Q: What does r²SCAN give for Mg2O3Sr [Immm]?
A: The density is 4.18 g/cm³ and the cohesive energy is 5.19 eV/atom.

Task: estimate the r2SCAN+U result for Li8Mn3Cr(PO4)6 [P1].
Answer: calculated band gap 0.83 eV

Q: What does HSE give for Hf2N4Zr [Pnma]?
A: The calculated band gap is 0.54 eV.

Q: What does r²SCAN give for Pt2SiY [Pnma]?
A: The density is 12.07 g/cm³, the energy above competing phases is -3 meV/atom, the cohesive energy is 6.28 eV/atom and the states at Fermi level is 0.37 per eV per atom.

Task: estimate the r²SCAN result for Al3PtSc3Si2 [P-62m].
Answer: density 5.04 g/cm³, energy above competing phases -41 meV/atom, cohesive energy 5.14 eV/atom and states at Fermi level 0.41 per eV per atom

Task: estimate the r²SCAN result for Ca5Se8Y3 [R-3m].
Answer: formation energy -2.19 eV per atom

Q: What does rev-vdW-DF2 give for BiScSe3 [Pnma]?
A: The net magnetic moment is 0.00 μB per atom.

Task: estimate the HSE result for ordered PbHf0.5Ti0.5O3 [I4mm].
Answer: calculated band gap 3.43 eV

Task: estimate the r²SCAN result for B6Ba2MgO12 [R-3].
Answer: volume 11.4 Å³ per atom
Experimentally, it has a volume of 11.57 Å³/atom (293 K, diffraction).

Task: estimate the r2SCAN+rVV10 result for MgMo3S4 [P-1].
Answer: volume 17.5 Å³ per atom

Task: estimate the r²SCAN result for a (001) slab of Co2Fe8Ga [C2/m].
Answer: work function 4.01 eV

Q: What does r²SCAN give for NiTi2 [Fd-3m]?
A: The volume is 14.8 Å³ per atom.
When NiTi2 (Fd-3m) is measured, the volume is 14.94 Å³/atom (diffraction).

Q: What does r2SCAN+rVV10 give for γ-In2Se3 [P6_1]?
A: The density is 5.36 g/cm³, the energy above competing phases is -20 meV/atom and the cohesive energy is 3.35 eV/atom.
When In2Se3 (P63/mmc) is measured, the density is 5.67 g/cm³. When In2Se3 (phase not stated) is measured, the cohesive energy is 3.05 eV per atom (heats of formation).

Task: estimate the PET-OMat corrected by r2SCAN, by classical dynamics at 300 K result for calcite-type BO3V.
Answer: linear thermal expansion at 300 K in dynamics under a potential corrected by DFT 8.2 10⁻⁶/K

Task: estimate the r²SCAN result for Au2V [Immm].
Answer: volume 16.7 Å³ per atom
Measurements on Au2V (Cmcm) find a volume of 15.93 Å³/atom (diffraction).

Q: What does anisotropic Eliashberg theory in r2SCAN give for HfHg [P4/nmm]?
A: The superconducting temperature by anisotropic Eliashberg theory in r2SCAN is 4.6 K.